Computed values

## ScSn3Bi5 [P3m1]
r2SCAN+rVV10 results
volume: 33.6 Å³/atom

## BiBO3 [P6322]
r2SCAN+rVV10 results
volume: 13.0 Å³/atom
lab value: BiBO3 (P21/c): volume = 13.07 Å³/atom (diffraction)